When Zn4Y3Si4 (space group Immm) is calculated with r2SCAN meta-GGA, the volume is 18.0 Å³ per atom.
When harmunite (Fe2CaO4) is calculated with r2SCAN meta-GGA, the volume is 10.6 Å³ per atom.
When CuWTi (space group P4/nmm) is calculated with r2SCAN meta-GGA, the volume is 14.6 Å³ per atom.
We ran r2SCAN+rVV10 on InLa2Te (space group P4/mmm) and found that its volume is 30.8 Å³ per atom.
When Hf5NbN6 (space group C2/m) is calculated with r2SCAN meta-GGA, the volume is 11.5 Å³ per atom.
When AlW (space group P4/nmm) is calculated with r2SCAN meta-GGA, the volume is 15.3 Å³ per atom.
We ran GGA-PBEsol on TiLa3O (space group Pm-3m) and found that its volume is 24.5 Å³ per atom.
When CdI2-type ZrTe2 is calculated with optB86b-vdW, the volume is 29.7 Å³ per atom.
When Sm2CdSb4 (space group P-4m2) is calculated with r2SCAN meta-GGA, the volume is 28.9 Å³ per atom.
When BeLiAs (space group P4/nmm) is calculated with r2SCAN+rVV10, the volume is 14.3 Å³ per atom. Experimentally, it has a volume of 14.57 Å³/atom (diffraction).
When CdAg2SiTe3S (space group Cm) is calculated with HSE06+D3, the volume is 27.5 Å³ per atom.
We ran r2SCAN meta-GGA on Au4Ag4Ba3 (space group Immm) and found that its volume is 27.0 Å³ per atom.
When Zr3GeO8 (space group I-42m) is calculated with r2SCANh, the volume is 10.9 Å³ per atom. Measurements on Zr3GeO8 (I-42m) find a volume of 10.91 Å³/atom (diffraction).
When Ga4Au7Y3 (space group C2/m) is calculated with r2SCAN meta-GGA, the volume is 19.4 Å³ per atom.
When CrFeMgO4 (space group P4_122) is calculated with r2SCAN+U, the volume is 10.3 Å³ per atom.
When Au2Tm (space group I4/mmm) is calculated with r2SCAN meta-GGA, the volume is 20.0 Å³ per atom. Experimentally, Au2Tm (I4/mmm) has a volume of 19.69 Å³/atom (diffraction).
When TiNi4Li3O8 (space group C2/m) is calculated with r2SCAN meta-GGA, the volume is 8.7 Å³ per atom.
When SnY2Se (space group R-3m) is calculated with r2SCAN meta-GGA, the volume is 27.4 Å³ per atom.
When RuZn (space group P-6m2) is calculated with r2SCAN meta-GGA, the volume is 13.8 Å³ per atom.
We ran r2SCAN+rVV10 on Sn2Li2S3 (space group C2/m) and found that its volume is 21.3 Å³ per atom.
We ran r2SCAN meta-GGA on HoIn2 (space group Cmmm) and found that its volume is 24.8 Å³ per atom.
We ran r2SCAN meta-GGA on Ag3SmSe3 (space group R-3) and found that its volume is 24.2 Å³ per atom.
When HgTeSe2 (space group P4_2/ncm) is calculated with r2SCAN+rVV10, the volume is 32.1 Å³ per atom.
We ran r2SCAN meta-GGA on Zn2Na3SbO6 (space group C2/m) and found that its volume is 11.1 Å³ per atom.
When LiScGe2O6 (space group P21/c) is calculated with r2SCAN meta-GGA, the volume is 11.8 Å³ per atom.
When Ta3N5 (space group Cmcm) is calculated with r2SCAN meta-GGA, the volume is 12.8 Å³ per atom. As measured, Ta3N5 (Cmcm) has a volume of 12.82 Å³/atom (diffraction).
When monoclinic Ga2S3 (space group Cc) is calculated with HSE06 hybrid DFT, the volume is 22.3 Å³ per atom. Experimentally, it has a volume of 21.34 Å³/atom (294 K, diffraction).
We ran r2SCAN meta-GGA on InZr3 (space group P6_3/mmc) and found that its volume is 22.5 Å³ per atom. In the lab, InZr3 (Pm-3m) shows a volume of 22.18 Å³/atom (diffraction).
We ran r2SCAN meta-GGA on Ga9Ni2Sc3 (space group Immm) and found that its volume is 16.0 Å³ per atom.
We ran r2SCAN meta-GGA on Ga4In2O9 (space group P-3c1) and found that its volume is 10.7 Å³ per atom.
When Rh5LaSi2 (space group Immm) is calculated with r2SCAN meta-GGA, the volume is 16.1 Å³ per atom.
We ran r2SCAN meta-GGA on In3CdY4 (space group P4/mmm) and found that its volume is 26.4 Å³ per atom.